Computed values

At the PBEsol level, GeSi3O8 [C2] shows an average volume per atom of 14.5 Å³/atom.

At the PET-OMAD-S (machine-learned potential) level, In3GaN3As [P3m1] shows an average volume per atom of 17.0 Å³/atom.

At the PET-OMAD-S (machine-learned potential) level, Ba2Ag2CTe [P-6m2] shows an average volume per atom of 26.5 Å³/atom.

At the PET-MAD-S 1.6 (machine-learned potential) level, NiAgCu2 intermetallic [P21/m] ((010) biaxial strain, ε = -2%) shows an average volume per atom of 12.5 Å³/atom.

At the PET-OMat-S (machine-learned potential) level, the lanthanum iron manganese oxide La2FeMnO6 [Fm-3m] shows an average volume per atom of 12.1 Å³/atom.

According to rigid-ion Morse (force field), the titanium tin oxide TiSn3O8 [Immm] (uniaxial strain ∥ [100]: -1.5%) has an average volume per atom of 11.5 Å³/atom.

According to SevenNet-l3i5 (machine-learned potential), Al2CS [R-3m] (uniaxial strain ∥ [1-100]: -0.5%) has an average volume per atom of 12.6 Å³/atom.

According to PBEsol, Na2PF [P-6m2] (at 5 GPa) has an average volume per atom of 16.8 Å³/atom.

At the WC level, the hafnium zirconium selenide HfZrSe4 [P-4m2] (3 GPa) shows an average volume per atom of 22.7 Å³/atom.

At the PBEsol level, the indium aluminum arsenide InAl5As6 [Pmm2] shows an average volume per atom of 23.6 Å³/atom.

According to r2SCAN, rock-salt LaAs (4 GPa) has an average volume per atom of 28.3 Å³/atom. In the lab, LaAs (Fm-3m) at ambient pressure shows a volume of 29.09 Å³/atom (diffraction).

According to LDA, the cobalt zinc oxide CoZn2O3 [Cm] has an average volume per atom of 11.2 Å³/atom.